PET-MAD-S 1.6 (machine-learned potential) gives PbGeP2 (I-42d) an atomic volume of 24.2 Å³ per atom. PBEsol predicts that Pt5Ni3 (Cmmm) (ISPIN = 1) has a ΔE relative to the ferromagnetic (FM) start of 24.73 meV per Ni atom. PBEsol gives SrCuF4 (I4/mcm) an atomic volume of 14.1 Å³ per atom. Measurements on it find a volume of 14.16 Å³/atom (diffraction). r²SCAN gives a sheet of TaSSe (+2% uniaxial strain along a shortest lattice vector) an average nearest-neighbor distance ⟨dNN⟩ of 2.506 Å, a height difference Δz between the highest and lowest atoms of 3.190 Å, a shortest Se–neighbor distance in the first coordination shell of 2.595 Å, a maximum first-shell bond length around selenium of 2.616 Å and a resulting in-plane strain in the transverse direction of -0.698 %. PET-OMat-S (machine-learned potential) predicts that InGe2Te3 (Immm) has a lowest zone-center optical phonon frequency (negative if imaginary) of -75.58 cm⁻¹. PBEsol predicts that Mn2HfWO8 (Cmmm) has a calculated Eg of 0.00 eV. PBEsol gives AgCu2SbSe4 (I-42m) a near-Fermi-level density of states (DOS, window half-width ≈ 0.2 eV) of 0.223 states/eV per atom, a Voigt–Reuss–Hill shear modulus of 18.31 GPa, a Young's modulus (Voigt–Reuss–Hill average) of 50.17 GPa, an elastic modulus C11 of 79.24 GPa, an elastic modulus C12 of 58.62 GPa and an elastic modulus C13 of 56.35 GPa. r²SCAN+D3(BJ) predicts that C13H10N4Te5 (C2) has an atomic volume of 14.7 Å³ per atom. PET-OMat-S (machine-learned potential) gives AgInSe2 (Pmn21) an atomic volume of 29.3 Å³ per atom. When AgInSe2 (I-42d) is measured, the volume is 27.00 Å³/atom (diffraction). PET-OMat-S (machine-learned potential) gives Sc4Rh8Zn2CdGa (I4/mmm) a ΔHf of -0.76 eV per atom. r²SCAN predicts that BaLuP2O8 (P-3m1) (-1% biaxial strain in the (0001) plane) has a strain component in the direction normal to (0001) of 0.924 %. r²SCAN+rVV10 predicts that Hf2TaS2Se4 (P3m1) (+1.6% strain applied along the [0001] axis) has an average transverse strain of -0.079 %.